formula	symmetry	case	method	remark	result	lab value
V-Pt-Ni compound VPt₄Ni₃	I4/mmm, No. 139	neutral Oᵢ, periodic cell with 32 atoms	DFT (r2SCAN)	doubtful	maximum atomic displacement in the host lattice 0.307 angstrom	-
W-Mo compound WMo	-	(100) surface slab, ~8 Å thick, outermost Mo replaced by Nb	TASK	-	electron work function 3.43 eV	-
magnesium manganese oxide (MgMn₂O₈)	-	W_Mn in a sheet, 1 of 6 replaced	DFT (PBEsol)	doubtful: the run may have ended in a false, metastable or unconverged electronic or spin state	maximum spin magnetic moment on a single atom 0.349 μB	-
hafnium tungsten silicide (HfWSi)	Pnma, No. 62	Re_W, 1 of 8 replaced	GAM	doubtful: it includes the strain energy of another functional's geometry	substitution energy E_sub -0.02 eV	-
Ag-Cu-Al compound AgCu₄Al₂	I4/mmm, No. 139	-	HISS	-	calculated bandgap energy 0.00 eV	-
CdZnS2	-	(110) film, about 10 Å thick ({21-30} on the underlying hexagonal axes)	HISS	-	calculated bandgap energy 3.23 eV	-
lanthanum platinum aluminum boride (La₃Pt₉AlB₂)	P-3m1, No. 164	Sr_La (6-fold site), 1 of 6 replaced	DFT (PBEsol)	-	DOS within ~0.4 eV of E_F 0.229 states/eV per atom	-
V-Ru-Co-Ga compound VRuCoGa	P4mm, No. 99	-	DFT (r2SCAN)	-	magnetic moment per atom 0.29 μB/atom	VRuCoGa (alloy, Pm-3m): saturation moment per atom 0.21 μB (5 K, VSM magnetisation isotherm up to 40 kOe)
Ba-Zn-Bi compound Ba₂ZnBi₂	C2/c, No. 15	-	r2SCAN+D3(BJ)	-	calculated largest E_g near the Fermi energy 0.389 eV; calculated gap between the highest occupied and lowest unoccupied levels 0.389 eV	-
WRh2Cu	I4/mmm	-	PET-OMAD-S (machine-learned potential)	-	shear modulus (VRH average) 108.0 GPa; VRH Young's modulus 285.5 GPa; elastic tensor component C11 358.4 GPa; elastic tensor component C12 208.3 GPa; elastic tensor component C13 218.6 GPa; elastic tensor component C33 392.4 GPa	-
Ni3InSnSe2	R-3m	neutral Se vacancy, 28-atom cell, from the pure elements	hybrid DFT (HSE06)	doubtful: it includes the strain energy of another functional's geometry	formation energy 2.62 eV	-
Fe-Al compound Fe₃Al₅	P4/mmm, No. 123	-	hybrid DFT (HSE06)	-	DOS within ~0.4 eV of E_F 0.215 states/eV per atom	-
WPt4	I4/m	(110) surface, 8.8 Å film	optB86b-vdW	-	DOS within ~0.2 eV of E_F 0.896 states/eV per atom	-
H2CuFe2As2O10	P-1	neutral Cu interstitial, 34-atom cell, from the pure elements	DFT (PBEsol)	not the ground state; doubtful	formation energy 0.55 eV	-
V-Pd compound V₂Pd₃	I4/mmm, No. 139	(110)-oriented surface, 7.6 Å thick film	DFT (PBEsol)	-	surface energy σ 2.38 J/m2	-
WMoSSe3	P21/m	sheet, 1 layer	rVV10	-	hole conductivity effective mass (directional harmonic mean) 0.561 m0	-
Rh-Au-Zn compound Rh₂Au₃Zn₄	P-3m1, No. 164	(10-10)-oriented surface, 11.1 Å thick film	DFT (r2SCAN)	-	surface energy σ 1.54 J/m2	-
Hf₃GeO₈	P2/m, No. 10	-	hybrid DFT (HSE06)	-	calculated largest E_g near the Fermi energy 4.285 eV; calculated gap between the highest occupied and lowest unoccupied levels 4.285 eV	-
Hf₂S₂TeSe	Imm2, No. 44	-	DFT (r2SCAN)	-	volume per atom 26.2 Å3/atom	-
strontium hafnium nitride (SrHf₂N₃)	C2/m, No. 12	F_N (4-fold site), 1 of 15 replaced	r2SCAN+SOC	-	DOS within ~0.4 eV of E_F 0.249 states/eV per atom	-
niobium tungsten molybdenum boride (NbW₂MoB₄)	Amm2, No. 38	-	rMGGAC	-	DOS within ~0.4 eV of E_F 0.366 states/eV per atom	-
V12Ga2NiPd	Fm-3	-	DFT (PBEsol)	-	magnetic moment per atom 0.11 μB/atom	-
TiIrRhIn	I-4m2	Mg substituting for In, 1 in 8	DFT (r2SCAN)	-	DOS within ~0.4 eV of E_F 0.299 states/eV per atom	-
NiAs-type CoSb	P63/mmc	(11-20) surface, 7.6 Å film	HISS	-	calculated bandgap energy 0.00 eV	-
Sr3As2	Immm	-	DFT (PBEsol)	doubtful: the gap is so narrow that the bands may be crossed or inverted	calculated direct gap E_g,dir 0.157 eV	-
Zr6In2N	Fm-3m	-	DFT-LDA	-	DOS within ~0.4 eV of E_F 0.981 states/eV per atom	-
rubidium sodium iodide (RbNa₄I₅)	C2/m, No. 12	neutral I_Na (site 1 of 2), periodic cell with 30 atoms	r2SCAN+rVV10	-	calculated largest E_g near the Fermi energy 2.213 eV; calculated gap between the highest occupied and lowest unoccupied levels 1.734 eV	-
thallium telluride (Tl₅Te₃)	I4/mcm, No. 140	P_Te (10-fold site), 1 of 12 replaced	DFT (r2SCAN)	-	DOS within ~0.4 eV of E_F 0.399 states/eV per atom	-
(110)-oriented Ba₂CdAsBi surface	Cmc2₁, No. 36	4.6 Å thick film	DFT (PBEsol)	-	electron affinity (EA) 2.08 eV	-
zirconium sulfide (Zr₃S)	Cmcm, No. 63	(010)-oriented surface, 5.0 Å thick film	r2SCAN+SOC	-	electron work function 3.89 eV	-
LiNbO3-type zinc metatitanate	-	In_Zn, 1 of 8 replaced	LDA+U	-	cell spin magnetic moment 1 μB; maximum spin magnetic moment on a single atom 0.152 μB	-
strontium palladium telluride (SrPdTe)	I4₁md, No. 109	(110)-oriented surface, 9.4 Å thick film	DFT (r2SCAN)	-	calculated direct gap E_g,dir 0.719 eV	-